First-principles data

Formula	Space group	System	expt.	Method	Remark	Result
GaAlN2	Cm	neutral N vacancy (site 2 of 6), 24-atom cell	-	DFT-PBEsol	doubtful	total spin moment per cell 0.290 μB; largest local spin magnetic moment μ_spin 0.039 μB
MgPb	Pmma	(100) surface, 10.7 Å film	-	DFT-PBEsol	-	mean nearest-neighbour distance 3.141 Å; film thickness measured between the outermost atomic centers 7.857 Å; shortest interatomic contact 3.120 Å
Ta₂NbN₃	P-62m	-	-	DFT-PBEsol	-	formation energy from the elements -1.37 eV atom⁻¹
B3 zinc monoxide(110) surface	-	film 4.9 angstroms in thickness	bulk ZnO (zinc blende, F-43m): band gap = 3.27 eV	HSE06@PBE	-	calculated band-gap energy 3.13 eV
RbAu₃O₂	P-3m1	neutral vacant Au site (Va_Au), vs. pure elements, 36 atoms/cell	-	DFT-PBE	-	E_form 0.28 eV
In2GaAsP2	Cc	-	-	mBJ	-	calculated largest energy gap near the Fermi level 1.464 eV; calculated electronic gap between occupied and empty levels 1.464 eV
zinc blende gallium mononitride(110) surface	F-43m	film 6.4 angstroms in thickness	-	PET-OMat-S (machine-learned potential)	-	surface energy σ 1.71 J/m²
ThFe₃	R-3m	-	a = 5.21 Å (hexagonal)	DFT-PBEsol	-	unit-cell edge length a 5.041 Å; lattice constant c 24.62 Å; D_calc 11.02 g/cm3; mean nearest-neighbour distance 2.582 Å; average nearest-neighbor distance around Th (CN = 16) 3.065 Å
CuSn4	Ccce	-	-	MACE-MPA-0 (machine-learned potential)	-	mean atomic volume 24.6 Å³/atom
CsCl-type cobalt monoaluminide(110) surface	-	film 18.1 angstroms in thickness	-	PBE+D2	-	workfunction 4.86 eV
ThAu₂Al₂	Cmme	Cu atom occupying an Au lattice site (Cu_Au) (5-fold site), sublattice concentration 1/12	-	DFT-r2SCAN	-	electronic DOS in a window of about ±0.4 eV centered on the Fermi energy 0.377 states/eV per atom
AgAuSn	I4mm	(100) surface, 3.7 Å film	-	DFT-PBEsol	-	workfunction 4.23 eV
Ga₃Al₃As₅Sb	P3m1	neutral vacant Al site (Va_Al) (site 2 of 3), vs. pure elements, 36 atoms/cell	-	DFT-PBE	-	E_form 3.60 eV
B33 ZrNi(001) surface	Cmcm	film 12.2 angstroms in thickness	-	revPBE	-	workfunction 3.11 eV
ordered Sr₀.₅Ca₀.₅CO₃	R-3	-	Sr0.5Ca0.5CO3 (Pmc21): volume = 12.24 Å³/atom (diffraction)	DFT (LDA)	-	mean atomic volume 12.5 Å³/atom
B₂NP(11-20) surface	R3m	film 8.7 angstroms in thickness	-	DFT-PBEsol	-	mean nearest-neighbour distance 1.631 Å; film thickness measured between the outermost atomic centers 8.105 Å; shortest interatomic contact 1.482 Å
CuZnSn(110) surface	Fmmm	film 4.5 angstroms in thickness	-	PET-MAD-S 1.6 (machine-learned potential)	-	surface energy σ 0.72 J/m²
molybdenum monophosphide	-	(10-10) thin film, roughly 8 angstroms thick	-	DFT (LDA)	-	unit-cell edge length a 3.179 Å; cell length b 6.360 Å; mean nearest-neighbour distance 2.363 Å; vertical distance between the top and bottom atoms 7.438 Å
tetradymite-type Sb2SeTe2	R-3m	sheet, 3 layers	bulk Sb2SeTe2 (R-3m): band gap = 0.34 eV (296 K, optical transmission)	r2SCAN+rVV10	-	calculated band-gap energy 0.34 eV
Cd₂PCl	P3m1	-	-	PET-MAD-S 1.6+D3(BJ) (machine-learned potential)	-	formation energy from the elements -0.50 eV atom⁻¹
Ga5P2As3	Cm	-	-	DFT-PBE	-	unit-cell edge length a 6.918 Å; cell length b 3.995 Å; lattice constant c 16.46 Å
beta-tritin tetranitride	-	-	-	PET-OMAD-S (machine-learned potential)	-	mean atomic volume 16.6 Å³/atom
WCrSi₄(100) surface	Cmmm	film 4.4 angstroms in thickness	-	DFT-PBE	doubtful	electronic DOS in a window of about ±0.2 eV centered on the Fermi energy 0.670 states/eV per atom
ordered Ga₀.₂₅Al₀.₇₅As	Pm	-	-	PET-MAD-S 1.6 (machine-learned potential)	-	formation energy from the elements -0.56 eV atom⁻¹